First-principles data

revPBE gives L10 VIr in P4/mmm (+1.5% biaxial strain in the (001) plane) (remark: without LO-TO splitting) a highest zone-center phonon of 219 cm-1.
DFT (LDA) predicts that tetragonal KNaH₂ in P4/mmm (+3% shear strain between [110] and [001]) (remark: without LO-TO splitting) has a highest zone-center phonon of 856 cm-1.
PET-OMat-S+D3(BJ) (machine-learned potential) predicts that tetragonal SI₂ in P4₂/mnm has a volume of 37.5 Å³/atom.
DFT (LDA) predicts that cubic Cd₃HgTe₄ in P4̄3m (+2% biaxial strain in the (001) plane) has an energy relative to the unstrained cell of 3.392 meV/atom and a mean in-plane stress, positive in tension of 0.822 GPa.
DFT-PBEsol predicts that trigonal BeZn₃S₄ in P3m1 has an electron effective mass of 0.21 m_e.
PET-OMat-S (machine-learned potential) predicts that rhombohedral ZrMoN₂ in R3̄m has a volume of 11.0 Å³/atom.
DFT-PBEsol gives cubic Cs₂LiLaI₆ in Fm3̄m a mean electronic relative permittivity of 3.950, a long-wavelength refractive index (mean over directions) of 1.988 and a birefringence (extraordinary less ordinary index) of 0.000.
MACE-MPA-0 (machine-learned potential) gives CoRu in P63/mmc a volume of 12.5 Å³/atom.
SevenNet-0 (machine-learned potential) gives cubic Li₄FeF₇ in F4̄3m a lowest optical phonon at the zone centre (negative if imaginary) of 80.04 cm⁻¹.
In experiments on unstrained RbCl (Fm-3m), the volume is 35.60 Å³/atom (diffraction). PET-MAD-S 1.6 (machine-learned potential) predicts that B1 RbCl (+1.5% biaxial strain in the (001) plane) has a volume of 37.1 Å³/atom.
DFT-PBEsol predicts that orthorhombic CaCdZn₂O₄ in Amm2 (+1.5% biaxial strain in the (010) plane) has a hole mass (harmonic mean over directions) of 0.578 m_e, an energy relative to the unstrained cell of 3.104 meV/atom and a mean in-plane stress, positive in tension of 2.457 GPa.
PBE+U predicts that monoclinic Ca₃CoSi₂O₈ in C2/c has a magnetic moment of 0.21 μB/atom.